VCl₃ [R3̄, rhombohedral] by SCAN -> theoretical band gap 1.23 eV [lab value: VCl3 (R-3): band gap 2.08 eV (film, 1 layer, 4.3 K, scanning tunnelling spectroscopy)]